First-principles data

α-Cu3V2O8 in P-1 | DFT-r2SCAN (remark: the magnetic order is undecided) | largest atomic moment 0.66 μB
RbNaFe2O4 in I-4 | DFT-r2SCAN | largest atomic moment 3.51 μB | magnetisation 0.00 T | lead of parallel spins over the best other order -420 meV per magnetic atom
wurtzite MnO in P63mc | PBE0 | largest atomic moment 4.02 μB | magnetisation 0.00 T | lead of parallel spins over the best other order -167 meV per magnetic atom; vs measured: MnO (rocksalt with rhombohedral distortion below the Neel temperature, Fm-3m): ordered moment 4.892 μB (for Mn)
YHfSi in I4/mmm | DFT-r2SCAN | largest atomic moment 0.27 μB | magnetisation 0.19 T | size of the spin polarisation at Fermi level 10 % | lead of parallel spins over the best other order 15 meV per magnetic atom
Mo2Ni3Si in P63/mmc | DFT-r2SCAN | largest atomic moment 0.42 μB | magnetisation 0.23 T | size of the spin polarisation at Fermi level 16 % | lead of parallel spins over the best other order 0.0 meV per magnetic atom
MnGeTe2 in Pmn21 | r2SCAN+rVV10 | largest atomic moment 4.15 μB | magnetisation 0.00 T | lead of parallel spins over the best other order -396 meV per magnetic atom
tavorite-type Fe(SO4)F in C2/c | r2SCAN+U | largest atomic moment 4.04 μB | magnetisation 0.00 T | lead of parallel spins over the best other order -62 meV per magnetic atom; vs measured: ordered moment 4.32 μB (for Fe, at 2 K, by neutron diffraction)
Li2CoMn3O8 in R3m | DFT-r2SCAN | largest atomic moment 2.49 μB | magnetisation 0.52 T | lead of parallel spins over the best other order -57 meV per magnetic atom
Fe7TiO12 in R-3m | r2SCAN+U (remark: the magnetic order is undecided) | largest atomic moment 3.99 μB | magnetisation 0.54 T | size of the spin polarisation at Fermi level 100 % | lead of parallel spins over the best other order -142 meV per magnetic atom
Fe2O2(SO4) in R3m | r2SCAN+U | largest atomic moment 3.83 μB | magnetisation 0.00 T | lead of parallel spins over the best other order -203 meV per magnetic atom
Ni3IrO6 in R-3 | r2SCAN+U | largest atomic moment 1.61 μB | magnetisation 0.34 T | lead of parallel spins over the best other order -37 meV per magnetic atom
ScVRe in Cmcm | DFT-r2SCAN | largest atomic moment 1.41 μB | magnetisation 0.00 T | size of the spin polarisation at Fermi level 0.0 % | lead of parallel spins over the best other order -17 meV per magnetic atom
B2 EuTe | DFT-r2SCAN | largest atomic moment 6.96 μB | magnetisation 1.27 T | size of the spin polarisation at Fermi level 100 % | lead of parallel spins over the best other order 14 meV per magnetic atom; vs measured: EuTe (NaCl type, Fm-3m): ordered moment 6.94 μB (for Eu, extrapolated to 0 K)
Co2(AsO4)Cl in P21/m | DFT-PBE | largest atomic moment 2.41 μB | magnetisation 0.00 T | lead of parallel spins over the best other order -31 meV per magnetic atom
Eu2MgHfO6 in R3 | DFT-r2SCAN | largest atomic moment 6.01 μB
CePtSi in I41md | DFT-r2SCAN (remark: the magnetic order is undecided) | largest atomic moment 0.86 μB | magnetisation 0.00 T | size of the spin polarisation at Fermi level 0.0 % | lead of parallel spins over the best other order 0.0 meV per magnetic atom